[PBEsol] Ta2O5 (Pmmn), +1% uniaxial strain along [100]: cell volume per atom = 13.9 Å³/atom; vs experimental value: unstrained Ta2O5 (Pmmm): volume = 12.73 Å³/atom (diffraction)
[PBEsol] CaRuC (P4/nmm, no. 129), under 4.5 GPa: cell volume per atom = 17.0 Å³/atom
[rev-vdW-DF2] Mn2Cl2BrI (R3m), -0.5% uniaxial strain along [0001]: cell volume per atom = 25.9 Å³/atom
[PET-OMat-S+D3(BJ) (machine-learned potential)] C14H12O8S4 (P-1, no. 2), biaxial ε_∥ = -2%, (001) plane: cell volume per atom = 10.9 Å³/atom; vs experimental value: unstrained C14H12O8S4 (P-1): volume = 11.43 Å³/atom (100 K, diffraction)
[r2SCAN] Ag3Cd2PO6 (C2/m, no. 12): cell volume per atom = 13.4 Å³/atom
[PBEsol] cubic perovskite ScRh3B: cell volume per atom = 13.5 Å³/atom; vs experimental value: volume = 13.56 Å³/atom (diffraction)
[WC] rutile tin dioxide (P42/mnm, no. 136), biaxial ε_∥ = +3%, (100) plane: cell volume per atom = 12.8 Å³/atom; vs experimental value: unstrained SnO2 (P42/mnm): volume = 11.92 Å³/atom (diffraction)
[PBEsol] IrRh6Cd (P4/mmm): cell volume per atom = 14.1 Å³/atom
[PBEsol] Ag2Ga2SSe3 (P1, no. 1), ordered P1 structure with 58% unlike-atom pairs: cell volume per atom = 23.5 Å³/atom
[SevenNet-l3i5 (machine-learned potential)] TaPd3Rh5 (Imm2, no. 44): cell volume per atom = 15.1 Å³/atom
[r2SCAN] Ba2CaWO6 (C2/m): cell volume per atom = 14.9 Å³/atom; vs experimental value: Ba2CaWO6 (I4/m): volume = 14.76 Å³/atom (diffraction)
[PBEsol] Co2PtPd (Pmmm): cell volume per atom = 12.8 Å³/atom
[r2SCAN] Sc2Ti2MoAl3 (I-4m2, no. 119): cell volume per atom = 17.4 Å³/atom
[r2SCAN] Pd3Ni3Ag2AuSn6 (R3, no. 146): cell volume per atom = 18.1 Å³/atom
[PET-OMAD-S (machine-learned potential)] MgScAl6 (P4/mmm, no. 123): cell volume per atom = 17.2 Å³/atom
[GAM] CsBe2I5 (C2, no. 5): cell volume per atom = 41.7 Å³/atom
[GFN1-xTB (tight binding)] TiSSe (C2, no. 5), I212121 ordered phase (remark: doubtful: it relaxed to a cell whose proportions differ from the given one's by over 8%): cell volume per atom = 23.3 Å³/atom
[SOGGA] Cd2Pb3Sn3S8 (Pmm2, no. 25), uniaxial strain ∥ [100]: +0.5%: cell volume per atom = 23.1 Å³/atom
[HSE06+D3] Hf2SnS4Se2 (P3m1, no. 156), under 1 GPa: cell volume per atom = 23.0 Å³/atom
[HSE06] Co3Pt2Ni3 (R-3m, no. 166) (remark: doubtful: the cell isn't fully relaxed): cell volume per atom = 13.1 Å³/atom
[r2SCAN] PtNi2Ge (I-4m2, no. 119): cell volume per atom = 12.5 Å³/atom
[r2SCAN+D3(BJ)] PdNO2F6 (Cmmm, no. 65): cell volume per atom = 12.1 Å³/atom
[WC] ZrNbSi2Sb2 (P4mm): cell volume per atom = 18.9 Å³/atom
[PBEsol] Sc3TaCo4 (P4/mmm, no. 123), biaxial ε_∥ = +2%, (001) plane: cell volume per atom = 14.7 Å³/atom